DFT-HSE06 run on orthorhombic GaAl₂PAs₂ (Immm, #71) finished: average volume per atom = 17.7 Å³ per atom
PET-MAD-S 1.6 (machine-learned potential) run on rhombohedral In₄GaN₅ (R3m, #160) finished: lowest zone-centre optic mode frequency (negative when imaginary) = 53.50 cm-1, mean κ_lat (T = 300 K) = 51.74 W/mK, κL (⊥ c, 300 K) = 56.90 W/mK, orientation-averaged phonon thermal conductivity at 300 K for isotopically pure material = 52.46 W/mK [experiment: In0.80Ga0.20N (alloy, P63mc): thermal conductivity = 5.1 W/(m K) (film, 302 nm, 295 K, time-domain thermoreflectance)]
PET-MAD-S 1.6+D3(BJ) (machine-learned potential) run on BaSrSn (F-43m) finished: Voigt–Reuss–Hill shear modulus = 12.98 GPa, polycrystalline Young's modulus (Hill) = 32.51 GPa, second-order elastic constant C11 = 48.13 GPa, second-order elastic constant C12 = 8.76 GPa, second-order elastic constant C44 = 9.76 GPa, VRH Poisson's ratio = 0.252
r2SCAN+rVV10 run on triclinic InFeF₆ (P1̄, #2), -0.5% strain applied along the [112̄0] axis finished: net magnetization = 0.00 μB per atom
DFT-PBEsol run on monoclinic InSb₂GaAlAs₅ (Cm, #8) finished: density ρ = 5.187 g cm⁻³, average nearest-neighbor distance = 2.516 angstrom, unit-cell edge length a = 20.32 angstrom, b = 4.112 angstrom, lattice constant c = 6.377 angstrom, lattice angle β of the conventional cell = 94.61 deg
AM05 run on rhombohedral Cd₂Hg₂Zn₃Te₇ (R3m, #160) (remark: doubtful: it includes the strain energy of another functional's geometry) finished: heat of formation = -0.32 eV per atom
DFT-PBEsol run on trigonal In₄PSb₃ (P3m1, #156) (remark: without LO-TO splitting) finished: highest-frequency Γ mode without LO–TO splitting = 291 cm-1
HLE17 run on tetragonal YScInN₃ (I4mm, #107) (remark: doubtful) finished: electron band mass = 0.41 m0
r2SCANh run on rhombohedral AlBP₂ (R3m, #160), +2% strain applied along the [0001] axis finished: calculated VBM–CBM gap = 1.17 eV
DFT-PBEsol run on monoclinic Ba₂Ca₂SiGeO₈ (Pm, #6) finished: mean high-frequency relative permittivity = 3.361, long-wavelength refractive index n∞ averaged over polarisation directions = 1.833
DFT-HSE06 run on A15 Ti₃Ir finished: lowest zone-centre optic mode frequency (negative when imaginary) = 69.51 cm-1
EAM (force field) run on cubic TiMo₂ (Fd3̄m, #227) finished: longitudinal wave speed cL in a polycrystal = 5.804 km s⁻¹, isotropic aggregate VS = 3.038 km s⁻¹, elastic Debye temperature θD = 389.1 K
DFT-r2SCAN run on hexagonal LaRh₃Ga₂ (P6/mmm, #191) finished: unit-cell edge length a = 5.640 angstrom, lattice constant c = 3.807 angstrom, density ρ = 9.294 g cm⁻³, average nearest-neighbor distance = 2.630 angstrom
PET-OMAD-S (machine-learned potential) run on monoclinic Al₄PAs₃ (Pm, #6) finished: bulk modulus B0 = 71 GPa
DFT-HSE06 run on BiAlF6 (R-3) finished: average volume per atom = 15.6 Å³ per atom
PET-MAD-S 1.6 (machine-learned potential) run on trigonal PbGe₃C₂ (P3m1, #156), at a pressure of 5 GPa finished: lowest zone-centre optic mode frequency (negative when imaginary) = 61.04 cm-1